Computed values

GGA-PBEsol predicts that rock-salt ZrN (-0.75% uniaxial strain along [001]) has an electronic DOS in a window of about ±0.2 eV centered on the Fermi energy of 0.324 states/eV per atom, a Fermi-surface average of vF of 10.38 10⁵ m/s, an E(ε) − E(0) of 1.149 meV/atom and a tension-positive uniaxial stress of -4.129 GPa.
GFN1-xTB (tight binding) predicts that TiS2 in P-3m1, trigonal (remark: doubtful: it relaxed to a cell whose proportions differ from the given one's by over 8%) has an electronic DOS in a window of about ±0.2 eV centered on the Fermi energy of 0.361 states/eV per atom and a Fermi-surface average of vF of 1.008 10⁵ m/s.
r²SCAN predicts that AgIn2 in R3m, rhombohedral has an electronic DOS in a window of about ±0.2 eV centered on the Fermi energy of 0.406 states/eV per atom.
GGA-PBEsol gives CrZrCN in R3m (-1% biaxial strain in the (0001) plane) (remark: not the ground state) an electronic DOS in a window of about ±0.2 eV centered on the Fermi energy of 0.613 states/eV per atom, a Fermi-surface average of vF of 2.873 10⁵ m/s, a DOS spin polarization near EF of 51.74 %, a largest atomic spin magnetic moment of 2.082 μB, an E(ε) − E(0) of 3.546 meV/atom and a mean in-plane stress σ∥ (positive = tensile) of -5.132 GPa.
GGA-PBEsol predicts that hexagonal Pd2Ge in P-62m (+4.5% biaxial strain in the (10-10) plane, other dimensions held) has an electronic DOS in a window of about ±0.2 eV centered on the Fermi energy of 0.267 states/eV per atom, an E(ε) − E(0) of 60.39 meV/atom and a mean in-plane stress σ∥ (positive = tensile) of 12.72 GPa.
PW91 gives fcc Co an electronic DOS in a window of about ±0.2 eV centered on the Fermi energy of 1.168 states/eV per atom, a Fermi-surface average of vF of 3.758 10⁵ m/s, a DOS spin polarization near EF of -73.79 %, a Hill shear modulus of 99.24 GPa, a Hill Young's modulus EH of 258.8 GPa and a c11 of 297.8 GPa. In the lab, Co (Fm-3m) shows a Young's modulus of 199.7 GPa (β (fcc), 298 K) and a C11 of 225 GPa (298 K). In the lab, Co (P63/mmc) shows a shear modulus of 76.532 GPa.
r²SCAN predicts that AuInSn3 in Cc, monoclinic has an electronic DOS in a window of about ±0.2 eV centered on the Fermi energy of 0.355 states/eV per atom.
GGA-PBE gives FePt in Pm-3m, cubic (remark: not the ground state) an electronic DOS in a window of about ±0.2 eV centered on the Fermi energy of 1.395 states/eV per atom, a Fermi-surface average of vF of 3.041 10⁵ m/s, a DOS spin polarization near EF of -81.08 % and a largest atomic spin magnetic moment of 3.097 μB. When FePt (CuAuI type, P4/mmm) is measured, the ordered moment is 2.8 μB (for Fe, 300 K, ordered, moment parallel to c, neutron diffraction).